With GGA-PBEsol, we obtain for a sheet of CdTiCl6 (+1.6% biaxial strain in its plane) (remark: without LO-TO splitting) an ω_max(Γ) of 370 1/cm.

Calculations on VTaO₅ (P2₁/m) with r²SCAN yield a computed bandgap of 1.8 eV.

Calculations on Ta₂Mn₂O₇ (Fd-3m) ((001)-plane biaxial strain: +1.6%) with HSE (remark: not the ground state) yield a computed bandgap of 3.2 eV.

Calculations on ordered MnSe₀.₅Te₀.₅ (P3m1) (keeping the Zn₂SeTe lattice) with GGA-PBE yield a magnetization M of 2.4 μB/atom.

With GGA-PBEsol, we obtain for PtRhRu₂ (P3m1) (under uniaxial strain of -3.6% in the [1-100] direction) a total energy per atom referenced to zero strain of 26.25 meV atom⁻¹ and a stress along the uniaxial loading direction (positive for tension) of -17.36 GPa.

With GGA-PBEsol, we obtain for OsAl2 (I4/mmm) (+1.6% biaxial strain in the (001) plane, other dimensions held) a computed smallest valence-to-conduction band gap at the same k-point of 1.107 eV.

With rev-vdW-DF2, we obtain for ordered Si₀.₅Ge₂.₅C (P3m1) a cell volume per atom of 17 Å³ per atom.

With GGA-PBEsol, we obtain for Mo₆C₅ (C2/m) an average DOS within approximately ±0.4 eV of the Fermi level of 0.584 states/eV per atom.

With GGA-PBE, we obtain for ordered RbCl₀.₅Br₀.₅ (P4/mmm) a ρ of 3.448 g/cm^3, a mean NN distance of 3.531 Å, a length of lattice vector a of 4.099 Å, a c-axis lattice parameter of 8.206 Å and an average Rb-site bond length (14 nearest neighbors) of 3.787 Å.

With GGA-PBEsol, we obtain for alpha-Ge₃N₄ ((10-10)-plane biaxial strain: -1%) a computed bandgap of 2.3 eV.

Calculations on PtPdSi2 (Pmc21) (+3.6% biaxial strain in the (010) plane, other dimensions held) with GGA-PBE yield a mean NN distance of 2.472 Å, a minimum first-shell distance around Pd of 2.498 Å and a longest Pd–X distance (X = first-shell neighbor) of 3.013 Å.

With LDA, we obtain for CdGeAs₂ (R3m) (under an applied pressure of 12 GPa) a computed bandgap of 0.0 eV. Experimentally, CdGeAs2 (I-42d) at ambient pressure has a band gap of 0.57 eV.

With GGA-PBE, we obtain for NiAu₃ (Pm-3m) (keeping the Pt₃Ni lattice) (remark: doubtful) an average DOS within approximately ±0.2 eV of the Fermi level of 0.517 states/eV per atom.

Calculations on Al₃PAsSb (P3m1) with LDA yield a hole eff. mass (directional harmonic avg.) of 0.251 m_0, a Voigt–Reuss–Hill shear modulus of 40.04 GPa, a polycrystalline Young's modulus (Hill) of 101.0 GPa, a c11 of 130.1 GPa and a c12 of 42.73 GPa.

Calculations on rutile TiO₂ ((001)-plane biaxial strain: -0.75%) with Buckingham (force field) yield a cell volume per atom of 10 Å³ per atom. In experiments on unstrained TiO2 (P42/mnm), the volume is 10.39 Å³/atom (diffraction).

With r²SCAN, we obtain for Cd4HgSe5 (I-4m2) a length of lattice vector a of 4.356 Å, a c-axis lattice parameter of 30.64 Å, a ρ of 5.970 g/cm^3, a mean NN distance of 2.660 Å, a minimum first-shell distance around Cd of 2.656 Å and a longest Cd–X distance (X = first-shell neighbor) of 2.660 Å.

With GGA-PBEsol, we obtain for Al₄Ni₃Pt (P4/mmm) (+2% biaxial (100) strain at constant perpendicular cell length) an average DOS within approximately ±0.2 eV of the Fermi level of 0.416 states/eV per atom.

With GLLB-SC, we obtain for SnTi₂PbO₆ (P4mm) ((110)-plane biaxial strain: +1.5%) a hole eff. mass (directional harmonic avg.) of 0.652 m_0.

With GGA-PBEsol, we obtain for VOTe (Pmn21) an average DOS within approximately ±0.2 eV of the Fermi level of 0.440 states/eV per atom, a spin polarization near the Fermi level of 71.06 % and a largest on-site spin moment of 1.517 μB.

With GGA-PBE, we obtain for AuPtTi₂ (P4/mmm) an average DOS within approximately ±0.2 eV of the Fermi level of 1.236 states/eV per atom.

With vdW-DF-cx, we obtain for Al₂Te₃ (Cc) (remark: doubtful) a me* of 0.39 m_0.

With GGA-PBE, we obtain for InGaPAs (Cm) (remark: doubtful: the gap is so narrow that the bands may be crossed or inverted) a computed bandgap of 0.1 eV.

With GGA-PBEsol, we obtain for a 2D form of VS₂ a magnetization M of 0.3 μB/atom.

Calculations on TiSr₂N₂Br₂ (I4/mmm) (under an applied pressure of 15 GPa) with HSE yield a computed bandgap of 1.1 eV.